Computed values

At the hybrid DFT (HSE06) level, Hf2Pd2AlSb (space group No. 122) shows a computed minimum direct band gap of 0.69 eV, a computed E_g (with SOC) of 0.67 eV and a computed direct gap E_g,dir with spin-orbit coupling included of 0.69 eV.

According to GW (G₀W₀@r²SCAN), CaAl2Te4 (space group P4/nbm) has a computed minimum direct band gap of 2.59 eV, a quasiparticle weight at the valence band maximum of 0.78, a quasiparticle weight at the conduction band minimum of 0.79, a computed E_g (with SOC) of 2.39 eV and a computed direct gap E_g,dir with spin-orbit coupling included of 2.39 eV.

According to hybrid DFT (HSE06), VF4 (space group C2/m) has a computed minimum direct band gap of 4.17 eV.

According to hybrid DFT (HSE06), Gd(SH)S (space group No. 11) has a computed minimum direct band gap of 3.09 eV.

According to hybrid DFT (HSE06), rhodium(III) oxide(III) has a computed minimum direct band gap of 2.41 eV and a computed E_g (with SOC) of 2.40 eV. Experimentally, it has a band gap of 1.2 eV (III).

According to r²SCAN+rVV10, C14H8S4 (space group P2/c) has a computed minimum direct band gap of 2.47 eV.

At the r²SCAN+rVV10 level, Ca3Sb2Te2S4 (space group No. 166) shows a computed minimum direct band gap of 1.30 eV and a computed E_g (with SOC) of 1.01 eV.

According to hybrid DFT (HSE06), LaSbO4 (space group P21/c) has a computed minimum direct band gap of 4.96 eV, a computed E_g (with SOC) of 4.95 eV and a computed direct gap E_g,dir with spin-orbit coupling included of 4.95 eV.

According to hybrid DFT (HSE06), BaPdCm2O5 (space group No. 127) has a computed minimum direct band gap of 3.78 eV and a computed E_g (with SOC) of 3.41 eV.

At the hybrid DFT (HSE06) level, Ca4Al6PoO12 (space group I-43m) shows a computed minimum direct band gap of 3.69 eV, a computed E_g (with SOC) of 3.13 eV and a computed direct gap E_g,dir with spin-orbit coupling included of 3.13 eV.

According to hybrid DFT (HSE06), BaSrBi (space group P4/nmm) has a computed minimum direct band gap of 0.59 eV.

At the hybrid DFT (HSE06) level, CsScBr4 (space group C2/c) shows a computed minimum direct band gap of 4.32 eV and a computed E_g (with SOC) of 4.18 eV.

According to GW (G₀W₀@r²SCAN), Ca2Ni3O8 (space group No. 12) has a computed minimum direct band gap of 2.08 eV, a quasiparticle weight at the valence band maximum of 0.66 and a quasiparticle weight at the conduction band minimum of 0.67.

According to hybrid DFT (HSE06), KCrSnSe4 (space group No. 6) has a computed minimum direct band gap of 1.54 eV and a computed E_g (with SOC) of 1.05 eV.

According to hybrid DFT (HSE06), Sc2S3 (space group R-3m) has a computed minimum direct band gap of 3.26 eV and a computed E_g (with SOC) of 2.61 eV. When Sc2S3 (Fddd) is measured, the band gap is 2.8 eV and the optical gap is 2.53 eV (at an unstated temperature, by diffuse reflectance, on a powder).

At the hybrid DFT (HSE06) level, ZnFeF5 (space group P-1) shows a computed minimum direct band gap of 4.60 eV.

At the DFT (r2SCAN) level, Sr3Al2N4 (space group No. 15) shows a computed minimum direct band gap of 2.52 eV.

According to hybrid DFT (HSE06), C11H9N5OS (space group No. 2) has a computed minimum direct band gap of 4.29 eV and a computed E_g (with SOC) of 4.29 eV.

According to hybrid DFT (HSE06), Ra2CuAmO6 (space group I4/mmm) has a computed minimum direct band gap of 1.80 eV.

According to hybrid DFT (HSE06), hexagonal lanthanum oxide has a computed minimum direct band gap of 5.42 eV and a computed E_g (with SOC) of 5.27 eV. When it is measured, the band gap is 5.5 eV (optical edge). When La2O3 (C-form, Ia-3) is measured, the optical gap is 5.6 eV (film, onset of strong absorption, UV absorption edge).

At the hybrid DFT (HSE06) level, C7H5N3S2 (space group No. 14) shows a computed minimum direct band gap of 2.89 eV and a computed E_g (with SOC) of 2.81 eV.

At the hybrid DFT (HSE06) level, erbium oxyfluoride (space group No. 166) (remark: 4f levels left out) shows a computed minimum direct band gap of 6.87 eV.

According to hybrid DFT (HSE06), CsLiUS3 (space group No. 63) has a computed minimum direct band gap of 2.73 eV.

According to hybrid DFT (HSE06), K2S2O5 (space group No. 11) has a computed minimum direct band gap of 4.80 eV and a computed E_g (with SOC) of 4.75 eV.